{"formula": "C7H7NO3S", "sg": "P-1", "case": "at 6 GPa", "xc": "r2SCAN+D3(BJ)", "lowest optical phonon at the zone centre (negative if imaginary) [cm⁻¹]": 76.81}
{"formula": "Mn2Co2PdPt5Ni6", "sg": "Fmm2", "xc": "PET-OMat-S (machine-learned potential)", "volume [Å³ per atom]": 13.1}
{"formula": "VNi2S6", "sg": "C2/m", "xc": "rVV10", "volume [Å³ per atom]": 17.9}
{"formula": "rock-salt YN", "sg": "Fm-3m", "case": "-1% uniaxial strain along [001]", "xc": "HSE06 hybrid DFT", "volume [Å³ per atom]": 14.5, "measured": "unstrained YN (Fm-3m): volume = 14.65 Å³/atom (diffraction)"}
{"formula": "UIrSi2", "sg": "Immm", "xc": "PET-OMat-S (machine-learned potential)", "remark": "without LO-TO splitting", "highest zone-center phonon frequency [cm⁻¹]": 469}
{"formula": "ZrTaV4", "sg": "Cm", "xc": "HSE06 hybrid DFT", "formation energy [eV per atom]": -0.02}
{"formula": "HfZrSe10", "sg": "Amm2", "case": "-3.6% biaxial strain in the (001) plane", "xc": "rVV10", "volume [Å³ per atom]": 25.5}
{"formula": "Fe6CoAl", "sg": "P4/mmm", "xc": "DFT-LDA", "net magnetic moment [μB per atom]": 1.80}
{"formula": "CdHg2S2Se", "sg": "Cmc21", "case": "at 4.5 GPa", "xc": "PBEsol+D3(BJ)", "calculated band gap [eV]": 0.00}
{"formula": "ZnGa2SnO6", "sg": "R3", "xc": "HSE06 hybrid DFT", "volume [Å³ per atom]": 10.5}
{"formula": "InIrLi2", "sg": "I4/mmm", "xc": "r2SCAN meta-GGA", "remark": "doubtful", "density of states within about 0.2 eV of the Fermi level [states/eV per atom]": 0.339, "mean Fermi velocity [10⁵ m/s]": 7.827}
{"formula": "Mg2Cd2S3Se", "sg": "R3m", "case": "at the lattice parameters of Mg2Zn2S3Se", "xc": "PBEsol+D3", "calculated smallest direct gap [eV]": 2.079}